According to hybrid DFT (HSE06), trigonal BaBi2O6 in P-31m has a calculated lowest direct band-gap energy E_dir of 2.943 eV. When BaBi2O6 (P-31m) is measured, the optical gap is 1.93 eV (diffuse reflectance).
At the hybrid DFT (HSE06) level, tetragonal Ag2AuAsSe4 in I-4 (remark: doubtful) shows a calculated lowest direct band-gap energy E_dir of 0.206 eV.
At the PET-OMAD-S (machine-learned potential) level, rhombohedral Ba2SSe in R-3m shows a G_H of 22.03 GPa, an E_Hill of 55.99 GPa, an elastic tensor component C11 of 68.54 GPa, an elastic tensor component C12 of 22.89 GPa, an elastic tensor component C13 of 31.00 GPa and an elastic tensor component C33 of 59.96 GPa.
According to HSEsol, orthorhombic Y2NiZnSi2 in Pmm2 (remark: without LO-TO splitting) has an ω_max(Γ) of 370 1/cm.
At the rMS-RPBEl level, cubic Laves phase NdIr2 shows a volume per atom of 18.1 A^3/atom. When NdIr2 (Fd-3m) is measured, the volume is 18.33 Å³/atom (diffraction).
At the vdW-DF-C09 level, rhombohedral CsLaSe2 in R-3m shows a heat of formation of -1.96 eV per atom.
At the hybrid DFT (HSE06) level, trigonal HgPd2Cu3 in P-3m1 shows a volume per atom of 14.3 A^3/atom.
At the DFT (PBEsol) level, hexagonal Cd3AlB8 in P6/mmm shows a softest optical mode frequency at q = 0 (negative if unstable) of -69.93 1/cm.
At the DFT (PBEsol) level, orthorhombic SrAlAuS3 in Cmcm shows a hole conductivity effective mass (directional harmonic mean) of 0.777 mₑ.
According to hybrid DFT (HSE06), tetragonal IrPd3Cu4 in P4/mmm has a near-Fermi-level density of states (DOS, window half-width ≈ 0.2 eV) of 0.554 states/eV per atom.
At the PET-OMAD-S (machine-learned potential) level, orthorhombic LuMoN3 in Cmcm (remark: without LO-TO splitting) shows an ω_max(Γ) of 883 1/cm.
According to DFT (LDA), 1T-silicon ditelluride in P-3m1 ((0001) plane strained biaxially by -1.2%) (remark: doubtful) has a near-Fermi-level density of states (DOS, window half-width ≈ 0.2 eV) of 0.452 states/eV per atom and a mean Fermi speed of 6.281 10⁵ m/s.